{"formula": "Nb2SSe3", "sg": "P3m1, No. 156", "case": "S-site N, site fraction 1/4", "xc": "PBE+D3(BJ)", "remark": "doubtful", "density of states within about 0.4 eV of the Fermi level [states/eV per atom]": 0.666}
{"formula": "Ta3Nb2C5", "sg": "R-3m, No. 166", "xc": "r²SCAN+D3(BJ)-ATM+SOC", "remark": "doubtful: it includes the strain energy of another functional's geometry", "formation energy [eV per atom]": -0.73}
{"formula": "ScGe", "sg": "Cmcm", "case": "(010) surface, 10.0 Å film", "xc": "PET-OMat-S (machine-learned potential)", "surface energy [J/m²]": 0.91}
{"formula": "MgCd3HgTe5(100) surface", "sg": "Imm2, No. 44", "case": "film thickness 9.4 Å", "xc": "DFT (PBE)", "surface energy [J/m²]": 0.20}
{"formula": "C54 TiGe2", "sg": "Fddd", "case": "(100) surface, 3.7 Å film", "xc": "PBE+rVV10L", "work function [eV]": 4.06}
{"formula": "InGa2As2Sb", "sg": "P3m1, No. 156", "case": "Sb-site Te, site fraction 1/4", "xc": "DFT (LDA)", "density of states within about 0.4 eV of the Fermi level [states/eV per atom]": 0.132}
{"formula": "Nb3Br8", "sg": "R-3m", "case": "sheet, 1 layer", "xc": "DFT (LDA)", "calculated band gap [eV]": 0.00, "experiment": "bulk Nb3Br8 (layer-dimerized low-temperature phase, R-3m): optical gap 0.37 eV (single crystal, FTIR transmission spectroscopy)"}
{"formula": "CsAgO", "sg": "I4/mmm, No. 139", "case": "O-site P, site fraction 1/12", "xc": "DFT (PBEsol)", "remark": "doubtful", "substitution energy [eV]": 2.78}
{"formula": "zinc-blende GaP", "sg": "F-43m", "case": "(110) surface, 11.7 Å film", "xc": "DFT (PBEsol)", "electron affinity [eV]": 4.28, "experiment": "electron affinity 3.74 eV ((110) face, photoemission ionisation energy less the band gap)"}
{"formula": "2H-copper(I) aluminate", "sg": "P6_3/mmc, No. 194", "xc": "PBE0", "calculated widest gap near the Fermi level [eV]": 4.208, "calculated gap between filled and empty levels [eV]": 4.208}
{"formula": "TiPtGe2", "sg": "Pmn21", "case": "(100) surface, 3.7 Å film", "xc": "DFT (PBEsol)", "mean distance to the nearest neighbour [Å]": 2.466, "distance between the film's outermost nuclei [Å]": 2.029, "shortest distance between two atoms [Å]": 2.441}
{"formula": "Janus PtSSe", "case": "sheet, 4-layer-thick film", "xc": "optB88-vdW", "remark": "doubtful", "ionization energy [eV]": 5.81}
{"formula": "Pt4Se7Te", "case": "sheet", "xc": "DFT (PBEsol)", "lattice constant a [Å]": 3.765, "lattice constant b [Å]": 6.518, "height between the outermost atoms [Å]": 7.758}
{"formula": "cadmium(II) chloride (CdCl2)", "sg": "C2/m, No. 12", "xc": "HSE06@PBE", "calculated widest gap near the Fermi level [eV]": 4.751, "calculated gap between filled and empty levels [eV]": 4.751, "experiment": "CdCl2 (R-3m): band gap 6.4 eV (single crystal, near-normal-incidence reflectance)"}
{"formula": "RbO", "sg": "Immm, No. 71", "xc": "DFT (PBEsol)", "formation energy [eV per atom]": -1.09, "experiment": "formation enthalpy -472 kJ/mol for Rb2O2 (298 K)"}
{"formula": "Ta3Ge4Si2", "sg": "C2", "case": "(001) surface, 20.0 Å film", "xc": "MS2", "calculated band gap [eV]": 0.00}